First-principles data

1. hafnium vanadium oxide HfVO₄ [C2/m, No. 12]: DFT-r2SCAN volume 13.0 Å3/atom
2. Hf2Zr2O [P4/mmm]: DFT-r2SCAN volume 18.5 Å3/atom
3. TiNbIr₂ intermetallic [P4/mmm, No. 123]: DFT-r2SCAN volume 15.4 Å3/atom
4. barium lanthanum zinc sulfide BaLa₂ZnS₅ [I4/mcm, No. 140]: DFT-HSE06 volume 24.3 Å3/atom; vs experimental value: volume 24.20 Å³/atom (diffraction)
5. MnP-type NiSi [Pnma, No. 62]: DFT-PBEsol volume 11.8 Å3/atom; vs experimental value: volume 12.10 Å³/atom (diffraction)
6. GdThBi₂ intermetallic [R3̄m, No. 166]: DFT-r2SCAN volume 33.3 Å3/atom
7. copper zinc indium sulfide Cu₂ZnIn₂S₅ [Cm, No. 8]: DFT-r2SCAN volume 20.9 Å3/atom
8. barium lanthanum bismuth oxide Ba₂LaBiO₆ [C2/m, No. 12]: DFT-r2SCAN volume 17.1 Å3/atom